{"compound": "tetragonal RbAgC2", "space_group": "P42/mmc, no. 131", "method": "PBEsol", "remark": "without LO-TO splitting", "highest-frequency Γ mode without LO–TO splitting [cm⁻¹]": 1995, "experiment": "RbAgC2 (P4/mmm): highest zone-centre phonon 1961 cm⁻¹ (powder, Raman)"}
{"compound": "cubic Nb15Ga", "space_group": "Pm-3m, no. 221", "method": "r2SCAN", "enthalpy of formation [eV per atom]": -0.05}
{"compound": "cubic NbRhCu4", "space_group": "F-43m, no. 216", "method": "SevenNet-l3i5 (machine-learned potential)", "enthalpy of formation [eV per atom]": -0.09}
{"compound": "MoO3", "space_group": "Cmcm", "system": "+1.6% biaxial strain in the (100) plane, other dimensions held", "method": "rev-vdW-DF2", "strain-induced change in total energy [meV atom⁻¹]": 3.015, "⟨σ∥⟩ (tension positive) [GPa]": 2.764}